First-principles data

ScMoB2O6 in R-3, no. 148 by r2SCAN -> V/N 10 A^3/atom
NiAgPS4 in P42/mbc, no. 135 by r2SCAN+rVV10 -> V/N 21 A^3/atom
SnHgSr in P3m1, no. 156 by r2SCAN+rVV10 -> V/N 30 A^3/atom
RaRhCuH6 in R3m by r2SCAN -> V/N 12 A^3/atom
OsScO4 in P21/c, no. 14 by r2SCAN -> V/N 11 A^3/atom
Ga3SbAs2 in Cc by r2SCAN+rVV10 -> V/N 24 A^3/atom
WCu3 in P-1 by r2SCAN -> V/N 13 A^3/atom
Mn5CP2 in Cmcm, no. 63 by r2SCAN+rVV10 -> V/N 13 A^3/atom
Ta12LiO12 in Pmm2, no. 25 by r2SCAN -> V/N 12 A^3/atom
CaLi3TeI3 in Pm, no. 6 by r2SCAN -> V/N 34 A^3/atom
Fe2Re3B in P63/mmc, no. 194 by r2SCAN -> V/N 13 A^3/atom
Pt5Sr3Ba in Pmc21, no. 26 by r2SCAN -> V/N 26 A^3/atom
Al2CoSi2 in C2/m, no. 12 by r2SCAN -> V/N 14 A^3/atom
full-Heusler VCo2Si by r2SCAN -> V/N 11 A^3/atom
AuInHfO5 in R3m by r2SCAN -> V/N 12 A^3/atom
NbSn2Te6 in P-1, no. 2 by r2SCAN+rVV10 -> V/N 31 A^3/atom
Pt3CuSnGe3 in Pm by r2SCAN+rVV10 -> V/N 17 A^3/atom
NiVSi2 in Pbam, no. 55 by r2SCAN -> V/N 12 A^3/atom
Pt3MoP5 in Pca21, no. 29 by r2SCAN+rVV10 -> V/N 15 A^3/atom
Cu2CoAs4 in P2/c, no. 13, nonmagnetic calculation by r2SCAN+rVV10 -> V/N 17 A^3/atom
BeWO3 in P21/c by r2SCAN -> V/N 9 A^3/atom
tantalum pentafluoride (TaF5) in I4/m, no. 87, nonmagnetic calculation by r2SCAN -> V/N 14 A^3/atom [measured: TaF5 (C2/m): volume = 14.23 Å³/atom (diffraction)]
Al6Be2O11 in P-1, no. 2 by r2SCAN -> V/N 8 A^3/atom
NiCuCaTe3 in Ama2, no. 40 by r2SCAN -> V/N 26 A^3/atom
CdTiRbAs2 in I-4m2, no. 119 by r2SCAN -> V/N 27 A^3/atom
BiTeS4 in P4/nmm, no. 129 by r2SCAN+rVV10 -> V/N 24 A^3/atom
Hf2Mo2N in P3 by r2SCAN -> V/N 16 A^3/atom
Co3C2 in P4/mbm, no. 127 by r2SCAN -> V/N 9 A^3/atom
Pd8NiSr3 in R3m, no. 160 by r2SCAN -> V/N 19 A^3/atom
Al3MnGe in F-43m, no. 216 by r2SCAN -> V/N 16 A^3/atom
Nb3V2Mn7 in R3m by r2SCAN -> V/N 14 A^3/atom
Zr2AlNi2N5 in P3m1, no. 156 by r2SCAN -> V/N 13 A^3/atom